Computed values

## Cr2B3 (Cmcm)
GGA-PBEsol results
volume: 8 Å³ per atom
expt.: volume 8.10 Å³/atom (diffraction)

## PbN3I (P21/m)
HSE results
volume: 22 Å³ per atom

## Pb2HgSe2Te (Cm)
WC results
volume: 29 Å³ per atom

## Al5SiS4 (I4/m)
HISS results
remark: doubtful: this method may have relaxed the cell to another structure than the given one
volume: 18 Å³ per atom

## YAlGeO5 (Pbam), (010) in-plane biaxial strain of +4.5%
GGA-PBEsol results
volume: 11 Å³ per atom

## Ru4CoPt3Al8 (I4/mmm)
PET-OMat-S (machine-learned potential) results
volume: 14 Å³ per atom

## TiMoPbC (P63mc)
HISS results
volume: 15 Å³ per atom

## Ag4Sn (C2/m), (100) in-plane biaxial strain of +1.2%
GAM results
volume: 20 Å³ per atom

## C2N2O6S2 (C2/c), at 4.5 GPa
PET-OMat-S+D3(BJ) (machine-learned potential) results
volume: 11 Å³ per atom

## Y3RhAgPdGa3 (P-6), -1.5% uniaxial strain along [11-20]
r2SCAN+D3(BJ) results
volume: 19 Å³ per atom

## K4BeAsP (R3m)
PET-OMat-S (machine-learned potential) results
volume: 34 Å³ per atom

## CrPd9Au2 (I4/mmm), I4/mmm ordering, 67% unlike pairs
MACE-MPA-0 (machine-learned potential) results
volume: 16 Å³ per atom